First-principles data

According to DFT (PBE), WRu₂Co (P4/mmm, tetragonal) (lattice parameters set to TaRu₂Co values) has a DOS within ~0.2 eV of E_F of 0.880 states/eV per atom, an avg. Fermi velocity v_F of 3.883 10⁵ m/s, an electron spin polarization in an energy window around E_F of -10.43 % and a maximum site-projected spin moment of 0.238 μB.

At the DFT-LDA level, LaFeNi4 (P-6m2) (+1.2% biaxial strain in the (11-20) plane) shows a DOS within ~0.2 eV of E_F of 1.001 states/eV per atom, an electron spin polarization in an energy window around E_F of -60.58 % and a maximum site-projected spin moment of 2.681 μB. In the lab, unstrained LaFeNi4 (alloy, P6/mmm) shows an ordered moment of 2.11 μB (for Fe, 20 K, neutron powder diffraction).

According to rSCAN, PbSn (I4̄m2, tetragonal) has a DOS within ~0.2 eV of E_F of 0.534 states/eV per atom and an avg. Fermi velocity v_F of 12.24 10⁵ m/s.

At the DFT (PBEsol) level, LaAu₃SiAl (P2/m, monoclinic) (-4.5% uniaxial deformation along [100], cell otherwise fixed) shows a DOS within ~0.2 eV of E_F of 0.341 states/eV per atom, a total energy per atom referenced to zero strain of 25.17 meV/atom and a uniaxial stress σ (positive in tension) of -10.03 GPa.

According to DFT (PBEsol), SnGe2 (P6/mmm) has a DOS within ~0.2 eV of E_F of 0.449 states/eV per atom and a relative energy vs. the P3m1 polymorph of 143.2 meV/atom.

According to DFT (PBE), Nb₃TaCN₂ (I4mm, tetragonal) (pressure: 6 GPa) has a DOS within ~0.2 eV of E_F of 0.453 states/eV per atom.

According to LDA (VWN), CoAuSn₄ (C2/m, monoclinic) has a DOS within ~0.2 eV of E_F of 0.644 states/eV per atom, an electron spin polarization in an energy window around E_F of -6.98 % and a maximum site-projected spin moment of 0.435 μB.

At the r2SCAN+rVV10 level, SnMoSSe₃ (P3m1, trigonal) shows a DOS within ~0.2 eV of E_F of 0.294 states/eV per atom.

According to DFT (PBE), HfTaNb₂C₄ (P6̄m2, hexagonal) (-2.25% uniaxial deformation along [0001], cell otherwise fixed) has a DOS within ~0.2 eV of E_F of 0.311 states/eV per atom, a total energy per atom referenced to zero strain of 13.66 meV/atom and a uniaxial stress σ (positive in tension) of -14.80 GPa.

At the DFT (PBE) level, ZnIn (Pmma, orthorhombic) (lattice parameters set to MgZn values) shows a DOS within ~0.2 eV of E_F of 0.370 states/eV per atom.

According to MS2, Cu3Au-type Pt₃Sn (pressure: 6 GPa) has a DOS within ~0.2 eV of E_F of 0.295 states/eV per atom and an avg. Fermi velocity v_F of 3.373 10⁵ m/s.

At the WC level, face-centered cubic Ru shows a DOS within ~0.2 eV of E_F of 1.057 states/eV per atom, an avg. Fermi velocity v_F of 6.969 10⁵ m/s, a Voigt–Reuss–Hill shear modulus of 199.8 GPa, a Hill-averaged Young's modulus of 499.6 GPa, an elastic constant C11 of 511.7 GPa and an elastic constant C12 of 244.2 GPa. In experiments on Ru (P63/mmc), the shear modulus is 172 GPa. In experiments on Ru (cph, P63/mmc), the Young's modulus is 417 GPa.

According to DFT-LDA, CuAl₇ (C2/m, monoclinic) (under biaxial strain of -3.6% in the (001) plane, other dimensions fixed) has a DOS within ~0.2 eV of E_F of 0.351 states/eV per atom.

According to DFT-LDA, CaCu2Si2 (I4/mmm) (at 4 GPa) has a DOS within ~0.2 eV of E_F of 0.292 states/eV per atom.

At the DFT-LDA level, PtNiCu₃ (P3m1, trigonal) (remark: doubtful) shows a DOS within ~0.2 eV of E_F of 0.770 states/eV per atom.

According to DFT-LDA, YNi5 (P6/mmm) has a DOS within ~0.2 eV of E_F of 1.219 states/eV per atom, a maximum site-projected spin moment of 0.000 μB and an electron spin polarization in an energy window around E_F of -20.27 %.